formula  space group  functional  result  experimental value
Ca2Ti3O8  No. 12  HSEsol  electronic dielectric constant 4.11; lowest Γ-point optical vibrational wavenumber 108 cm⁻¹; highest zone-centre vibrational frequency including the LO shift 787 cm⁻¹  -
lanthanum beryllate (La2Be2O5)  No. 15  r2SCANh  electronic dielectric constant 4.05; lowest Γ-point optical vibrational wavenumber 58 cm⁻¹; highest zone-centre vibrational frequency including the LO shift 921 cm⁻¹  -
AgAlTeS  No. 9  r2SCANh  electronic dielectric constant 6.14; lowest Γ-point optical vibrational wavenumber 37 cm⁻¹; highest zone-centre vibrational frequency including the LO shift 467 cm⁻¹  -
Ba2Ge3O8  No. 14  r2SCAN0  electronic dielectric constant 2.75; lowest Γ-point optical vibrational wavenumber 46 cm⁻¹; highest zone-centre vibrational frequency including the LO shift 964 cm⁻¹  -
K2CdSiO4  No. 29  r²SCAN  electronic dielectric constant 2.81; lowest Γ-point optical vibrational wavenumber 21 cm⁻¹; highest zone-centre vibrational frequency including the LO shift 962 cm⁻¹; mean polar phonon frequency 26 cm⁻¹  -
Li11TiBi5  No. 8  r²SCAN  electronic dielectric constant 11.87; lowest Γ-point optical vibrational wavenumber 46 cm⁻¹; highest zone-centre vibrational frequency including the LO shift 392 cm⁻¹; mean polar phonon frequency 118 cm⁻¹  -
BaGa2SiS6  No. 1  r²SCAN  electronic dielectric constant 5.20  -
pseudobrookite-type Sc2TiO5  -  r²SCAN  electronic dielectric constant 4.44; lowest optical phonon frequency 102 cm⁻¹; highest zone-centre vibrational frequency including the LO shift 861 cm⁻¹; 1/ε_∞ − 1/ε_0 0.1784  -
AgCdAlTe3  No. 21  r2SCANh  electronic dielectric constant 7.09; lowest Γ-point optical vibrational wavenumber 32 cm⁻¹; highest zone-centre vibrational frequency including the LO shift 334 cm⁻¹  -
foordite tin niobate  -  HSE  electronic dielectric constant 5.64; lowest Γ-point optical vibrational wavenumber 29 cm⁻¹; highest zone-centre vibrational frequency including the LO shift 925 cm⁻¹  -
NaMg3(HAsO4)2(AsO4)  No. 15  r2SCANh  electronic dielectric constant 2.75; lowest Γ-point optical vibrational wavenumber 51 cm⁻¹; highest zone-centre vibrational frequency including the LO shift 2330 cm⁻¹  -
CsPrP4O12  No. 14  r2SCAN0  electronic dielectric constant 2.49  -
Y2ZrO5  No. 63  r²SCAN  electronic dielectric constant 3.64; lowest Γ-point optical vibrational wavenumber 94 cm⁻¹; highest zone-centre vibrational frequency including the LO shift 770 cm⁻¹  -
MgZnO2  No. 156  r²SCAN  electronic dielectric constant 3.44; lowest Γ-point optical vibrational wavenumber 135 cm⁻¹; highest zone-centre vibrational frequency including the LO shift 666 cm⁻¹; mean polar phonon frequency 425 cm⁻¹  -
Ca3In2O6  No. 26  r2SCANh  electronic dielectric constant 3.73; lowest Γ-point optical vibrational wavenumber 43 cm⁻¹; highest zone-centre vibrational frequency including the LO shift 633 cm⁻¹  -
n = 2 Ruddlesden–Popper Sr3Ti2O7  -  PBE0  electronic dielectric constant 4.43; lowest Γ-point optical vibrational wavenumber 83 cm⁻¹; highest zone-centre vibrational frequency including the LO shift 752 cm⁻¹  electronic permittivity 4.7 (powder, infrared reflectivity fit)
chalcopyrite BeGeP2  -  r²SCAN  electronic dielectric constant 9.57; lowest Γ-point optical vibrational wavenumber 145 cm⁻¹; highest zone-centre vibrational frequency including the LO shift 614 cm⁻¹; largest eigenvalue of the static dielectric tensor 10.91  -
Tl2SeCl6  Fm-3m  HSEsol  electronic dielectric constant 4.36; lowest Γ-point optical vibrational wavenumber 24 cm⁻¹; highest zone-centre vibrational frequency including the LO shift 324 cm⁻¹  -
sodium indium tungstate (NaInW2O8)  No. 13  r²SCAN  electronic dielectric constant 4.00; lowest Γ-point optical vibrational wavenumber 62 cm⁻¹; highest zone-centre vibrational frequency including the LO shift 991 cm⁻¹  -
Sr9Cu2Zn4O14  C2/m  r²SCAN  electronic dielectric constant 3.92; lowest Γ-point optical vibrational wavenumber 67 cm⁻¹; highest zone-centre vibrational frequency including the LO shift 677 cm⁻¹; frequency of the softest polar mode 80 cm⁻¹; static birefringence 0.17  -
LiNbO2  P63/mmc  r²SCAN  electronic dielectric constant 8.26; lowest Γ-point optical vibrational wavenumber 71 cm⁻¹; highest zone-centre vibrational frequency including the LO shift 733 cm⁻¹; frequency of the softest polar mode 227 cm⁻¹; static birefringence 1.24  -
chalcopyrite zinc tin phosphide  No. 122  HSEsol  electronic dielectric constant 9.73; lowest Γ-point optical vibrational wavenumber 86 cm⁻¹; highest zone-centre vibrational frequency including the LO shift 374 cm⁻¹  electronic permittivity 8.08 (chalcopyrite, 300 K)
TiGeO4  No. 109  r²SCAN  electronic dielectric constant 5.57; lowest Γ-point optical vibrational wavenumber 61 cm⁻¹; highest zone-centre vibrational frequency including the LO shift 831 cm⁻¹; mean polar phonon frequency 68 cm⁻¹  -
mercurous tungstate (Hg2WO4)  No. 15  r2SCANh  electronic dielectric constant 5.29; lowest Γ-point optical vibrational wavenumber 45 cm⁻¹; highest zone-centre vibrational frequency including the LO shift 939 cm⁻¹  -
Li3Nb3TeO12  No. 146  r²SCAN  electronic dielectric constant 4.96; lowest Γ-point optical vibrational wavenumber 129 cm⁻¹; highest zone-centre vibrational frequency including the LO shift 915 cm⁻¹; frequency of the softest polar mode 129 cm⁻¹; static birefringence 1.13  -
HgZr2O5  Cmcm  HSE  electronic dielectric constant 4.15; lowest Γ-point optical vibrational wavenumber -16 cm⁻¹; highest zone-centre vibrational frequency including the LO shift 776 cm⁻¹  -
CdNiP2O7  No. 5  HSE06, on the structure from r2SCAN+U  electronic dielectric constant 3.02  -
MgSnO3  R3c  r²SCAN  electronic dielectric constant 3.74; lowest Γ-point optical vibrational wavenumber 195 cm⁻¹; highest zone-centre vibrational frequency including the LO shift 728 cm⁻¹; mean polar phonon frequency 337 cm⁻¹  -
brownmillerite-type dicalcium aluminate  -  r²SCAN  electronic dielectric constant 3.21; lowest Γ-point optical vibrational wavenumber 161 cm⁻¹; highest zone-centre vibrational frequency including the LO shift 901 cm⁻¹  -
alpha-V2O5  Pmmn  r2SCAN+U  electronic dielectric constant 4.93; lowest optical phonon frequency 66 cm⁻¹; highest zone-centre vibrational frequency including the LO shift 1110 cm⁻¹; 1/ε_∞ − 1/ε_0 0.140  electronic permittivity 4
MgHgZn2S4  No. 121  r2SCANh  electronic dielectric constant 5.24; lowest Γ-point optical vibrational wavenumber 54 cm⁻¹; highest zone-centre vibrational frequency including the LO shift 402 cm⁻¹  -
AlSb3O6  No. 36  r2SCANh  electronic dielectric constant 4.18; lowest Γ-point optical vibrational wavenumber -112 cm⁻¹; highest zone-centre vibrational frequency including the LO shift 877 cm⁻¹  -